When cadmium metastannate (CdSnO3) (R32, #155) is calculated with GGA-PBE, the formation energy is -1.38 eV/atom.
When TiSiC2 (P3m1, #156) (+3% biaxial strain in the (0001) plane) is calculated with DFT-LDA (remark: doubtful), the average electron effective mass is 0.83 m0.
When Na2PtO2 (Immm, #71) (+1.2% biaxial strain in the (001) plane) is calculated with HSE06@PBE, the calculated bandgap is 3.02 eV.
We ran GGA-PBE on InAl3O6 (R3, #146) and found that its average electron effective mass is 0.35 m0.
When HfSiC2 (P63mc, #186) is calculated with GGA-PBEsol, the hole effective mass mh* harmonically averaged over directions is 1.379 m0.
We ran SevenNet-0 (machine-learned potential) on SrMgFeH6 (F-43m, #216) and found that its formation energy is -0.42 eV/atom.
We ran PET-MAD-S 1.6 (machine-learned potential) on magnesium tantalate (MgTa2O6) (P42/mnm, #136) (+3.6% uniaxial strain along [001]) and found that its cell volume per atom is 11.5 A^3/atom. In the lab, unstrained MgTa2O6 (P42/mnm) shows a volume of 11.38 Å³/atom (diffraction).
When Ti2VCN2 (C2/m, #12) (-1.5% biaxial strain in the (100) plane) is calculated with GGA-PBEsol, the cell volume per atom is 9.0 A^3/atom.
We ran GLLB-SC on zinc-blende InP (F-43m) and found that its average electron effective mass is 0.08 m0. When it is measured, the electron mass is 0.077 m_e (zincblende, 300 K).
We ran GGA-PBEsol on Al2SiO5 (Pnnm) (+1.5% uniaxial strain along [001]) and found that its cell volume per atom is 10.8 A^3/atom. Measurements on unstrained Al2SiO5 (Pnnm) find a volume of 10.70 Å³/atom (298 K, diffraction).
We ran SevenNet-l3i5 (machine-learned potential) on wurtzite copper(I) chloride (P63mc, #186) (+1% biaxial strain in the (0001) plane, other dimensions held) and found that its lowest optical phonon frequency at Γ (imaginary shown as negative) is 33.10 cm⁻¹.
We ran PBE+D3(BJ) on ZnAl2SnO6 (P-3m1, #164) (-2% biaxial strain in the (0001) plane) and found that its E_strain is 9.560 meV atom⁻¹ and its average in-plane stress (tensile positive) is -6.834 GPa.